We ran PBE+D3(BJ) on S-site N in hexagonal GaInSSe in #187 (1 in 8) and found that its lattice parameter a is 3.778 Å, its lattice parameter c is 15.93 Å, its ⟨d_NN⟩ (dopant site, 3-fold coordination) is 1.973 Å and its relative change in volume per atom is -3.283 %. We ran r²SCAN on Sn substituting for Ga in AuGa2 in Fm-3m (1 in 16) and found that its lattice parameter a is 6.140 Å, its ⟨d_NN⟩ (dopant site, 4-fold coordination) is 2.732 Å and its relative change in volume per atom is 1.891 %. We ran GGA-PBE on Mn at a substitutional site in hcp iridium in #194 (4.17% Mn) and found that its lattice parameter a is 2.745 Å, its lattice parameter c is 4.442 Å, its ⟨d_NN⟩ (dopant site, 12-fold coordination) is 2.717 Å and its relative change in volume per atom is -0.626 %. When Zr-site Pb in rhombohedral ZrTiN2 (zirconium titanium nitride) in #166 (25% Pb) is calculated with DFT-LDA, the lattice parameter a is 3.120 Å, the lattice parameter c is 15.51 Å, the ⟨d_NN⟩ (dopant site, 6-fold coordination) is 2.392 Å and the relative change in volume per atom is 5.339 %. When N substituting for O in wurtzite ZnO in P63mc (1 in 18) is calculated with GGA-PBEsol, the lattice parameter a is 3.222 Å, the lattice parameter c is 5.233 Å, the ⟨d_NN⟩ (dopant site, 4-fold coordination) is 1.925 Å and the relative change in volume per atom is -0.107 %. We ran GGA-PBEsol on Te-site Cl in wurtzite zinc telluride in #186 (1 in 18) and found that its lattice parameter a is 4.291 Å, its lattice parameter c is 7.000 Å, its ⟨d_NN⟩ (dopant site, 4-fold coordination) is 2.621 Å and its relative change in volume per atom is -0.020 %. We ran r2SCAN+D3(BJ) on orthorhombic CdSn5O6 (cadmium tin oxide) in #25 and found that its lattice parameter a is 3.789 Å, its unit-cell edge length b is 11.34 Å and its lattice parameter c is 4.695 Å. When tetragonal Pb2GaNbO6 (lead gallium niobium oxide) in #123 is calculated with GGA-PBEsol, the lattice parameter a is 3.971 Å, the lattice parameter c is 7.935 Å, the crystallographic density D_x is 8.930 g/cm^3, the mean nearest-neighbor separation is 2.109 Å and the mean interatomic distance between niobium and its 6 nearest neighbouring atoms is 1.979 Å. When Sn-site Al in berndtite (stannic sulfide) in #164 (1 in 9) is calculated with PBE+D3(BJ), the lattice parameter a is 3.661 Å, the lattice parameter c is 5.590 Å, the ⟨d_NN⟩ (dopant site, 6-fold coordination) is 2.459 Å and the relative change in volume per atom is -4.144 %. When mullite-type Al4Bi2O9 is calculated with GGA-PBEsol, the lattice parameter a is 7.721 Å, the unit-cell edge length b is 8.157 Å and the lattice parameter c is 5.726 Å. Experimentally, it has a = 7.722, b = 8.112, c = 5.703 Å (diffraction, on the paper's own axes). When monoclinic SnSi4CGe4 in #8 is calculated with GGA-PBE, the lattice parameter a is 12.85 Å, the unit-cell edge length b is 3.838 Å and the lattice parameter c is 9.582 Å. We ran r²SCAN on hexagonal Sc2Sr2CAs2 in #187 and found that its lattice parameter a is 4.061 Å and its lattice parameter c is 12.56 Å. When N-site C (next to 3 Mo and 3 Nb) in hexagonal NbMoN2 (niobium molybdenum nitride) in #187 (25% C) is calculated with GGA-PBEsol, the lattice parameter a is 2.912 Å, the lattice parameter c is 11.31 Å, the ⟨d_NN⟩ (dopant site, 6-fold coordination) is 2.202 Å and the relative change in volume per atom is 0.933 %. When W-site Mo (next to 6 Se) in trigonal W2Se3Te in #156 (1 in 8) is calculated with rev-vdW-DF2, the lattice parameter a is 3.360 Å, the lattice parameter c is 13.35 Å, the ⟨d_NN⟩ (dopant site, 6-fold coordination) is 2.557 Å and the relative change in volume per atom is 0.097 %. We ran GGA-PBE on N-site C (next to 1 Al and 3 Ga) in hexagonal GaAl2N3 (gallium aluminum nitride) in #186 (16.7% C) and found that its lattice parameter a is 3.151 Å, its lattice parameter c is 15.67 Å, its ⟨d_NN⟩ (dopant site, 4-fold coordination) is 2.024 Å and its relative change in volume per atom is 1.951 %. We ran PBE+D3(BJ) on trigonal Hf2Se3Te in #156 and found that its lattice parameter a is 3.741 Å and its lattice parameter c is 12.50 Å.